Calculated properties

Bi2O2ClBr (P21/m), sheet, 1 layer; HSE06@PBE; calculated band gap: 3.54 eV
monoclinic ordered Cd0.5Hg0.5GaAlTe4 (C2, #5); DFT (LDA); calculated band gap: 1.11 eV
SnAuCu, (001) slab, ~13 Å thick, outermost Sn replaced by Sb; PW91; calculated band gap: 0.00 eV
PbSnSSe, 2D sheet; DFT-HSE06; calculated band gap: 1.52 eV
cubic Sn4PdNi3Zr4 (P-43m, #215); DFT-r2SCAN; calculated band gap: 0.36 eV
monoclinic Pb6S5Se (C2/m, #12); DFT-HSE06; calculated band gap: 0.97 eV
monoclinic V2MgO6 (C2/m, #12), (110) slab, 12.7-Å-thick slab; PBE+U; calculated band gap: 2.71 eV
B3 AlSb; DFT-HSE06; calculated band gap: 1.84 eV; vs experiment: band gap = 1.58 eV (sphalerite, 300 K, indirect)
InN (F-43m); PBEsol0; calculated band gap: 0.85 eV; vs experiment: band gap = 0.61 eV (zincblende, direct)
rhombohedral ordered In0.8Al0.2P0.2As0.8 (R3m, #160), (11-20) slab, 6.4-Å-thick slab; DFT-PBE; calculated band gap: 0.58 eV
body-centered cubic Au, (110) slab, 9.3-Å-thick slab; PW91; calculated band gap: 0.00 eV; vs experiment: bulk Au (Fm-3m): band gap = 0 eV (a metal, no gap)
Mo2TeS3, sheet; DFT-PBE; calculated band gap: 1.45 eV
3R-WS2 (R3m), sheet, 2 layers; HSE06@PBE; calculated band gap: 1.95 eV; vs experiment: WS2 (R3m): optical gap = 2.02 eV (film, 1 layer, photoluminescence band centre)
SnCu, (10-10) film, about 7 Å thick; optB88-vdW; calculated band gap: 0.00 eV
half-Heusler SnAuSc, (110) slab, 6.8-Å-thick slab; DFT-HSE06; calculated band gap: 0.00 eV
In4P3As (Cm), (010) surface, 6.3 Å film; DFT-PBEsol; calculated band gap: 1.14 eV